Computed values

## alpha-CsSnI3 (space group Pm-3m)
r2SCAN meta-GGA results
cell volume per atom: 48.7 Å³ per atom
expt.: CsSnI3 (Pnma): volume = 43.59 Å³/atom (300 K, diffraction)

## Ti5V3Si8 (space group Cmmm, orthorhombic)
r2SCAN meta-GGA results
density of states within about 0.4 eV of the Fermi energy: 0.609 states/eV per atom

## Ga3AsSb2 (100) surface (space group Imm2, orthorhombic), 6.3 Å thick
WC results
vacuum work function: 4.67 eV

## SrRh2Ge2 (101) surface (space group I4/mmm, tetragonal), 3.9 Å thick
PET-OMat-S (machine-learned potential) results
E_surf: 1.15 J m-2

## NiAs-type platinum monobismuthide, Pb substitutional on Bi, 1/16 substitution
DFT (PBEsol) results
energy of substitution: 0.04 eV

## IrPt (space group P4/mmm)
PET-OMAD-S (machine-learned potential) results
mixing energy relative to Pt and Ir in the Fm-3m structure: 89.18 meV atom⁻¹

## Co2NiSi6 (space group P-3m1), neutral H interstitial, 36-atom cell, from the pure elements
DFT (PBE) results
ΔE_f: 0.99 eV

## In9Al2GaN12 (space group P31m, trigonal)
GFN1-xTB (tight binding) results
Hill shear modulus: 30.68 GPa
Young's modulus (Voigt–Reuss–Hill average): 81.71 GPa
maximum phonon frequency at Γ (simulation cell): 496.3 cm^-1
ΔH_mix relative to In3AlN4 (P3m1) and In3GaN4 (P3m1): -7.632 meV atom⁻¹

## rock-salt lithium bromide, neutral vacant Br site, supercell size: 54 atoms
DFT (PBEsol) results
net μ_spin per cell: 1.001 μB
maximum spin magnetic moment on a single atom: 0.008 μB

## Fe2CoNi (100) surface (space group Imm2, orthorhombic), 7.4 Å thick
r2SCAN meta-GGA results
remark: doubtful: it includes the strain energy of another functional's geometry
E_surf: 2.23 J m-2

## cubic SrSnO3 (space group Pm-3m), neutral Li interstitial, 40-atom cell, from the pure elements
DFT (PBE) results
ΔE_f: 0.43 eV

## Si3Ge (010) surface (space group Cc, monoclinic), 13.4-Å-thick slab passivated with hydrogen
DFT (PBEsol) results
slab thickness between the outermost non-H nuclei: 11.29 Å
closest contact distance among atoms other than hydrogen: 2.315 Å

## Zr3CN (space group R3c), S substituting for C, 25% S
DFT (PBEsol) results
unit cell dimension a: 5.722 Å
lattice parameter c: 15.95 Å
doped-site bond distance d_avg, averaged over the 6 nearest neighbours: 2.459 Å
ΔV_atom/V_atom: 3.308 %

## zirconium germanate (001) surface (space group I41/a, tetragonal), 13.2 Å thick
optB88-vdW results
ionization potential (IP): 7.65 eV

## MnP-type NiSi (space group Pnma), (001) surface, 5.5 Å film
DFT (PBEsol) results
density of states within about 0.2 eV of the Fermi energy: 0.581 states/eV per atom

## HfZrGe2O8 (space group I-4, tetragonal)
DFT-LDA results
remark: doubtful: it includes the strain energy of another functional's geometry
ΔH_f: -2.97 eV atom⁻¹

## Au3PS3 (space group R3c, rhombohedral), neutral vacant P site, supercell size: 28 atoms
DFT (PBEsol) results
remark: doubtful: the moment doesn't fit the electron count, so bands are partly filled on this k-mesh
net μ_spin per cell: 1.221 μB
maximum spin magnetic moment on a single atom: 0.141 μB

## nickel diarsenide (111) surface (space group Fm-3m, cubic), 6.7 Å thick
DFT (PBEsol) results
remark: doubtful
density of states within about 0.2 eV of the Fermi energy: 0.315 states/eV per atom

## NbCoPb (110) surface (space group F-43m, cubic), 10.6 Å thick
DFT (PBEsol) results
vacuum work function: 4.35 eV

## Sn3SiGe2C6 (space group Cm, monoclinic), Ga substitutional on Ge, 1/6 substitution
RPBE results
remark: doubtful: it includes the strain energy of another functional's geometry
energy of substitution: 0.49 eV

## theta-Al2Cu (space group I4/mcm, tetragonal)
DFT (PBEsol) results
density of states within about 0.2 eV of the Fermi energy: 0.343 states/eV per atom

## potassium hexachlorotantalate(IV) (space group I4/mmm, tetragonal)
DFT (PBE) results
cell volume per atom: 28.5 Å³ per atom
expt.: K2TaCl6 (Fm-3m): volume = 27.72 Å³/atom (293 K, diffraction)

## Si4C3Ge (space group P-4m2), neutral Ge vacancy, 32-atom cell
r2SCAN meta-GGA results
density of states within about 0.4 eV of the Fermi energy: 0.126 states/eV per atom

## NbSSe, sheet, under +1% of biaxial strain in its plane
GFN1-xTB (tight binding) results
density of states within about 0.4 eV of the Fermi energy: 0.950 states/eV per atom

## rutile TiO2 (space group P42/mnm)
r2SCAN meta-GGA results
calculated smallest direct gap: 2.188 eV
expt.: smallest direct gap = 3.2 eV (rutile)

## antiperovskite Sr3PbO
PBE+D3(BJ) results
cell volume per atom: 27.8 Å³ per atom
expt.: volume = 27.32 Å³/atom (diffraction)

## B1 indium nitride, neutral vacant In site, supercell size: 32 atoms
DFT (PBE) results
remark: doubtful
density of states within about 0.4 eV of the Fermi energy: 0.377 states/eV per atom

## Ru2Si (100) surface (space group Pnma, orthorhombic), 5.2 Å thick
DFT (PBEsol) results
vacuum work function: 4.48 eV

## CoFe (010) surface (space group Cmmm, orthorhombic), 4.0 Å thick
DFT (PBE) results
net magnetic moment μ: 2.31 μB per atom

## NaAgP4Bi2Se12 (space group P1, triclinic)
DFT (PBE) results
remark: doubtful
direction-averaged hole mass m_h (harmonic mean): 3.004 m0

## Al5InP4As2 (space group Cm, monoclinic)
PET-MAD-S 1.6+D3(BJ) (machine-learned potential) results
cell volume per atom: 21.8 Å³ per atom

## tantalum disulfide, 2D slab
DFT (PBEsol) results
unit cell dimension a: 3.329 Å
average nearest-neighbor distance: 2.457 Å
out-of-plane distance between the outermost atoms: 3.061 Å
S–neighbour distance averaged over the 3 closest atoms: 2.457 Å